Crystal, Space group, experiment, Theory, Result
TlLaSe2, Fd-3m, -, r2SCAN+rVV10, calculated direct band gap 2.11 eV
CsCu3TiS4, C222, -, HSE06 hybrid DFT, calculated direct band gap 2.47 eV
TlRh2SbO6, "C2/m, #12", -, HSE06 hybrid DFT, calculated direct band gap 3.34 eV
Tl2AgGaF6, "R-3, #148", -, HSE06 hybrid DFT, calculated direct band gap 4.79 eV
HfO2 (hafnium oxide), "P4/nbm, #125", "HfO2 (monoclinic, P21/c): smallest direct gap 5.61 eV (powder, 300 K, diffuse reflectance); HfO2 (tetragonal, P42/nmc): density 10.01 g/cm³ (theoretical density)", HSE06 hybrid DFT, calculated direct band gap 5.91 eV; calculated density 10.64 g/cm3; energy relative to the most stable decomposition products 58 meV per atom
TlSc2F7, C2/m, -, HSE06 hybrid DFT, calculated direct band gap 6.09 eV
AgCuS (silver copper sulfide), "Cmcm, #63", "density 6.33 g/cm³ (stromeyerite, calculated from X-ray cell); AgCuS (room-temperature orthorhombic (beta), Cmc21): band gap 1.25 eV (powder, 300 K, diffuse reflectance)", r2SCANh, calculated direct band gap 1.84 eV; calculated density 5.82 g/cm3; energy relative to the most stable decomposition products -8 meV per atom
BaLu2O4, "Fd-3m, #227", -, r2SCAN+rVV10, calculated direct band gap 3.64 eV
CuGaCl4, "P-42c, #112", -, r2SCAN+rVV10, calculated direct band gap 2.39 eV
Ba4SbCl5, "Immm, #71", -, HSE06 hybrid DFT, calculated direct band gap 1.88 eV
Cs2SnI, "I-4, #82", -, HSE06 hybrid DFT, calculated direct band gap 1.90 eV
C2H3O2Cl, P21, -, r2SCAN+D4, calculated direct band gap 4.18 eV